Calculated properties

According to LDA, Hg2AsBr (R3m) has a mean atomic volume of 30.0 Å³ per atom.

According to r2SCAN, 4H-SiC (-3.6% biaxial strain in the (0001) plane, other dimensions held) has a hole effective mass mh* harmonically averaged over directions of 0.706 m0. Experiment gives unstrained SiC (4H, P63mc) a hole mass of 1 m_e (density-of-states).

According to PBEsol, Mg4H7F (Amm2) (-1.5% uniaxial strain along [010], other dimensions held) has a lowest q = 0 optical phonon frequency ν_opt (minus sign if imaginary) of 119.2 1/cm, a one-third of the trace of the high-frequency dielectric tensor of 3.659 and a polarization-averaged long-wavelength refractive index of 1.913.

At the HSEsol level, HfSiO4 (Cmmm) shows a calculated lowest direct band-gap energy E_dir of 3.460 eV.

At the PBEsol level, the lithium lead aluminum phosphide LiPbAlP2 (Pmmm) shows a ΔHf of -0.01 eV per atom.

According to PET-OMat-S (machine-learned potential), Ag2MnSn (Fm-3m) has an elastic tensor component C11 of 72.26 GPa, an elastic tensor component C12 of 88.70 GPa and an elastic tensor component C44 of 36.05 GPa.

At the PBE level, Cr2PAs (Pmn21) (remark: doubtful) shows a net spin moment of 0.32 Bohr magnetons per atom.

At the PBE level, LiCrAsBr (P3m1) shows an effective mass of electrons of 1.00 m0.

According to SevenNet-l3i5 (machine-learned potential), HfZr (P-6m2) (+1% biaxial strain in the (0001) plane) has a mean atomic volume of 23.2 Å³ per atom.

At the GFN1-xTB (tight binding) level, wurtzite InAs (P63mc) shows a mean atomic volume of 28.1 Å³ per atom. In experiments on InAs (F-43m), the volume is 27.79 Å³/atom (diffraction).

According to HSE06, the lead zirconium titanium oxide Pb2ZrTiO6 (P4/mmm) (at 5 GPa, started as Cmmm) has a calculated energy band gap of 3.35 eV.

According to PW91, the cadmium mercury sulfide CdHg5S6 (C2) has a hole effective mass mh* harmonically averaged over directions of 1.617 m0.

According to vdW-DF-cx, CdHgSSe (R3m) has a mean atomic volume of 26.6 Å³ per atom.

At the SevenNet-l3i5 (machine-learned potential) level, the hafnium tantalum tungsten carbide Hf2Ta3WC6 (C2) shows a bulk modulus B0 of 284 GPa.

At the PBEsol level, the Ni-Cu compound NiCu7 (Fm-3m) (+2% biaxial strain in the (001) plane) shows an average DOS within approximately ±0.2 eV of the Fermi level of 0.331 states/eV per atom, an E(ε) − E(0) of 3.464 meV per atom and a ⟨σ∥⟩ (tension positive) of 2.568 GPa.

At the LAK level, the gallium aluminum oxide GaAlO3 (Pm-3m) shows a calculated energy band gap of 0.00 eV. Experiment gives GaAlO3 (alloy, R-3c) a band gap of 6.45 eV (film, XPS energy-loss onset).

According to RPBE, InAl2GaPAs3 (Pm) (+1.5% biaxial strain in the (001) plane) has a calculated energy band gap of 1.12 eV.

According to PBE, GeWO5 (I4mm) (remark: doubtful: it includes the strain energy of another functional's geometry) has a ΔHf of -1.70 eV per atom.

According to PBE, Ag2H (P-3m1) has an average DOS within approximately ±0.2 eV of the Fermi level of 0.134 states/eV per atom.

According to r2SCAN, ε-Fe has an average DOS within approximately ±0.2 eV of the Fermi level of 1.130 states/eV per atom and a mean Fermi velocity ⟨vF⟩ of 3.821 10⁵ m/s.

At the PBEsol level, the lead zirconium titanium oxide Pb3ZrTi2O9 (Pm) shows a smallest first-neighbour distance of oxygen of 1.758 Å and a longest O bond length in the first coordination shell of 2.222 Å.

At the r2SCAN level, the lanthanum titanium ruthenium oxide La2TiRuO6 (P4/mmm) (at 8 GPa) shows a calculated energy band gap of 0.00 eV.

At the PBE+D3(BJ) level, the silver copper sulfide AgCuS2 (P21/c) (-0.75% biaxial strain in the (001) plane) shows an average DOS within approximately ±0.2 eV of the Fermi level of 0.393 states/eV per atom.

At the r2SCAN level, rock-salt TaC (Fm-3m) shows a mean atomic volume of 11.1 Å³ per atom. As measured, it has a volume of 11.04 Å³/atom (diffraction).

At the LDA level, B1-MoN (Fm-3m) shows an average DOS within approximately ±0.2 eV of the Fermi level of 0.806 states/eV per atom and a mean Fermi velocity ⟨vF⟩ of 6.305 10⁵ m/s.

According to rigid-ion Morse (force field), SnSi3O8 (C2) (-1.5% biaxial strain in the (001) plane) has an E(ε) − E(0) of 0.721 meV per atom and a ⟨σ∥⟩ (tension positive) of -0.545 GPa.

At the PW91 level, α-quartz SiO2 (P3121) (+2.4% biaxial strain in the (0001) plane) (remark: doubtful) shows a hole effective mass mh* harmonically averaged over directions of 3.382 m0.

At the EAM (force field) level, L10 FePd (P4/mmm) shows an elastic tensor component C44 of 85.22 GPa.

According to HSE06@PBE, the lithium tantalum niobium oxide Li2TaNbO6 (R-3) (+2% biaxial strain in the (10-10) plane, other dimensions held) has a calculated energy band gap of 4.56 eV.

According to PBE, Ge3Si3N8 (C2) (+2.4% biaxial strain in the (010) plane) has an effective mass of electrons of 0.32 m0.

According to SCAN, the lanthanum nickel silicide LaNi2Si2 (I4/mmm) has a calculated energy band gap of 0.00 eV.

According to PET-OMat-S (machine-learned potential), the Ti-Ag-In compound Ti2AgIn (P4mm) (+2% uniaxial strain along [100]) has an E(ε) − E(0) of 0.286 meV per atom and a uniaxial stress (tension positive) of 0.288 GPa.